Simulation summary

WCu3 in Immm
functional: EAM (force field)
mean atomic volume: 13 A^3/atom

LaFeO₃ in P4/mbm
functional: PBEsol+U
mean atomic volume: 12 A^3/atom
measured: LaFeO3 (Pnma): volume = 12.10 Å³/atom (50 K, diffraction)